First-principles data

- ordered Ge₀.₂₅Si₀.₇₅C (P3m1, no. 156): PBE lattice constant a 3.140 Å, lattice constant c 10.28 Å
- CoFe₄(100) slab (C2/m, no. 12), 6.9-Å-thick slab: LDA (remark: doubtful) work function 4.6 eV
- Al₄CuPt (I422, no. 97): PET-MAD-S 1.6 (machine-learned potential) volume 15 Å³ per atom
- CoNa₂O₄Sn(010) slab (C2/m, no. 12), 4.7-Å-thick slab: r2SCAN magnetic moment 0.5 μB per atom
- Fe₂MnNi₃(110) slab (Pmmm, no. 47), 6.1-Å-thick slab: r2SCAN magnetic moment 1.9 μB per atom
- YPtGa (P-62m): r2SCAN formation energy -1.2 eV per atom
- silver copper sulfide (AgCuS) (Pnma, no. 62): PBE calculated widest gap near the Fermi level 0.555 eV, calculated gap between filled and empty levels 0.555 eV; vs experiment: AgCuS (room-temperature orthorhombic (beta), Cmc21): band gap = 0.9 eV (optical diffuse reflectance)
- BiSbAsPO10 (P1): PBE density 4.985 g/cm³, mean distance to the nearest neighbour 1.738 Å, lattice constant a 5.442 Å, lattice constant b 5.660 Å, lattice constant c 7.331 Å, mean distance from As to its 4 nearest neighbours 1.721 Å